Within HSE06, the Al5Ni2Zr (100) surface (I4/mmm) (10.0 Å thick film) is found to have a calculated band gap of 0.00 eV. high-pressure orthorhombic iron tetraphosphide was studied in TASK, where its calculated band gap equals 1.17 eV. As measured, FeP4 (monoclinic, P21/c) has a band gap of 0.32 eV (300 K, thermal gap, twice the resistivity activation energy, resistivity vs temperature). Within OFR2, a (10-11)-cut slab of Ru5Cr8 (t ≈ 8 Å, outermost Cr atoms replaced with Ta) is found to have a calculated band gap of 0.00 eV. Within HISS, a sheet of PbSnSe2 (R3m) (1 layer) is found to have a calculated band gap of 1.29 eV. the KAs2 (110) surface (C2/m) (13.7 Å thick film) was studied in HISS, where its calculated band gap equals 1.14 eV. Within HSE06, the (11-20) surface of CsGeSbBr6 (P312) (10.8 Å film) is found to have a calculated band gap of 3.16 eV. Within PBEsol+SOC, the B3 aluminum arsenide (110) surface (6.0 Å thick film) is found to have a calculated band gap of 0.31 eV. In experiments on bulk AlAs (F-43m), the band gap is 2.16 eV. the Ti4SiC2Sb (11-20) surface (P-6m2) (4.7 Å thick film) was studied in HSE06, where its calculated band gap equals 0.00 eV. the wurtzite boron phosphide (10-10) surface (16.5 Å thick film) was studied in HSE06@PBE, where its calculated band gap equals 1.20 eV. Measurements on bulk BP (F-43m) find a band gap of 2.0 eV (298 K). Within HISS, NaSO4 (P-1) is found to have a calculated band gap of 8.09 eV. The (11-20) surface of CoAs2O6 (P-31m) (9.6 Å film) was studied in HSE06 (remark: not the ground state), where its calculated band gap equals 3.59 eV. ordered PbS0.4Se0.6 (Immm) was studied in HSEsol, where its calculated band gap equals 0.72 eV. Within HSE03, the (110) surface of Ga2Al3N5 (I4/mmm) (8.2 Å film) is found to have a calculated band gap of 2.69 eV. In the lab, Al0.6Ga0.4N (alloy, wurtzite, P63mc) shows a band gap of 4.72 eV (film, 295 K, optical transmission). the ordered Ga0.5Al0.5N (010) surface (Pna2_1) (15.7 Å thick film) was studied in PBEsol, where its calculated band gap equals 2.59 eV. Within HSE06, the HfSe (100) surface (I4_1md) (10.6 Å thick film) is found to have a calculated band gap of 0.26 eV. Within PBEsol, the (110) surface of K2NaCrH6 (Fm-3m) (5.7 Å film) is found to have a calculated band gap of 2.04 eV.